DFT results

We ran GW (G0W0@PBE) on dicesium sulfide (Fm$\bar{3}$m, no. 225) and found that its calculated smallest direct gap is 3.801 eV.

We ran GW (G0W0@PBE) on lead zirconate titanate 50/50 (Amm2, no. 38) and found that its calculated smallest direct gap is 2.840 eV.

We ran PBE on ScInAlN$_{3}$ (I4mm, no. 107) and found that its calculated smallest direct gap is 1.043 eV.

When CsPt$_{2}$S$_{3}$ (R$\bar{3}$m, no. 166) is calculated with r2SCAN, the calculated smallest direct gap is 1.485 eV.

We ran HSE06@PBE on Mg$_{6}$S$_{2}$Se$_{3}$Te (P3m1, no. 156) and found that its calculated smallest direct gap is 2.144 eV.

When silicon(IV) oxide (P1, no. 1) is calculated with PBEsol+D3(BJ), the calculated smallest direct gap is 5.770 eV. In the lab, SiO2 (P42/mnm) shows an optical gap of 8.75 eV (single crystal, 290 K, optical absorption threshold).

We ran mBJ on ordered ZnSe$_{0.75}$Te$_{0.25}$ (Cm, no. 8) and found that its calculated smallest direct gap is 2.295 eV.

We ran HSE06 on SnSiS4 (I-4) and found that its calculated smallest direct gap is 3.272 eV.

When Cd3HgS2Se2 (Pmm2) (+0.75% biaxial strain in the (100) plane) is calculated with B3LYP, the calculated smallest direct gap is 1.466 eV.

When BaSiCO (P3m1, no. 156) is calculated with PBEsol (remark: doubtful: the gap is so narrow that the bands may be crossed or inverted), the calculated smallest direct gap is 0.552 eV.

When β-carborundum is calculated with WC, the calculated smallest direct gap is 4.476 eV. As measured, it has a smallest direct gap of 6.0 eV (3C, 298 K).

When In$_{2}$AlGaO$_{6}$ (R3, no. 146) (+2% biaxial (0001) strain at constant perpendicular cell length) is calculated with GLLB-SC, the calculated smallest direct gap is 3.964 eV.

We ran GW (G0W0@PBEsol) on GaInO$_{3}$ (R3c, no. 161) and found that its calculated smallest direct gap is 3.212 eV. In the lab, GaInO3 (β-Ga2O3 type, C2/m) shows a band gap of 3.3 eV (approximate).

When diamond (carbon) (+3% biaxial (001) strain at constant perpendicular cell length) is calculated with PBE, the calculated smallest direct gap is 4.977 eV. Experiment gives unstrained C (diamond, Fd-3m) a smallest direct gap of 7.02 eV (single crystal, 295 K, type IIb, optical).

We ran HSE06@PBE on Cs$_{3}$La$_{3}$Si$_{2}$Cl$_{4}$ (Cc, no. 9) and found that its calculated smallest direct gap is 1.325 eV.

We ran SCAN on KNbSe$_{3}$ (R3m, no. 160) and found that its calculated smallest direct gap is 0.872 eV.

We ran PBEsol on Ag$_{2}$SnWO$_{6}$ (R$\bar{3}$, no. 148) and found that its calculated smallest direct gap is 1.794 eV.

We ran HSE06@PBE on octalithium plumbate (R$\bar{3}$, no. 148) (-3% (11$\bar{2}$0) biaxial strain) and found that its calculated smallest direct gap is 4.412 eV.

When monoclinic hafnium(IV) oxide (+1.5% (100) biaxial strain) is calculated with HSE06@PBE, the calculated smallest direct gap is 5.885 eV. Experimentally, unstrained HfO2 (monoclinic, P21/c) has a smallest direct gap of 5.61 eV (powder, 300 K, diffuse reflectance).

We ran PBEsol on TiP$_{2}$S$_{6}$ (Fdd2, no. 43) and found that its calculated smallest direct gap is 1.418 eV.

We ran r2SCAN on KLaTi$_{2}$O$_{6}$ (I$\bar{4}$2m, no. 121) and found that its calculated smallest direct gap is 2.350 eV.

We ran HSE06@PBE on K$_{5}$AgS$_{3}$ (P$\bar{6}$2m, no. 189) (+1% (0001) biaxial strain) and found that its calculated smallest direct gap is 2.112 eV.

When ScIn2YN4 (P3m1) (+1.5% biaxial strain in the (11-20) plane) is calculated with HSE06, the calculated smallest direct gap is 1.742 eV.

When ordered Mg$_{0.5}$Hg$_{0.5}$F$_{2}$ (Cmmm, no. 65) (+1.6% biaxial (100) strain at constant perpendicular cell length) is calculated with HSE06@PBE, the calculated smallest direct gap is 4.321 eV.

We ran HSE06 on 1T-HfSe2 (P-3m1) and found that its calculated smallest direct gap is 2.130 eV. Experiment gives it a smallest direct gap of 2.02 eV (1T, reflectivity).

We ran HSEsol on ZrSSe (P3m1, no. 156) and found that its calculated smallest direct gap is 1.954 eV.

We ran LAK on Ga$_{2}$ScAlN$_{4}$ (R3m, no. 160) and found that its calculated smallest direct gap is 2.728 eV.

We ran r2SCAN+SOC on a two-dimensional structure of bismuth(III) chloride (-0.8% in-plane uniaxial strain perpendicular to the shortest lattice vector) and found that its calculated smallest direct gap is 3.056 eV.

We ran PBE0 on LaScAl2O6 (P-3m1) and found that its calculated smallest direct gap is 6.139 eV.

When Sb$_{2}$WO$_{6}$ (Aea2, no. 41) (+3% (010) biaxial strain) is calculated with HSE06@PBE, the calculated smallest direct gap is 2.935 eV. As measured, Sb2WO6 (P-1) has a band gap of 2.42 eV (nanostructure, UV-vis absorption edge of a suspension).

When Ba$_{2}$TiSnO$_{6}$ (P4/mmm, no. 123) (+3% (110) biaxial strain) is calculated with PW91, the calculated smallest direct gap is 1.973 eV.

When CsSb4F13 (I-4) is calculated with HSE06@PBE, the calculated smallest direct gap is 6.161 eV.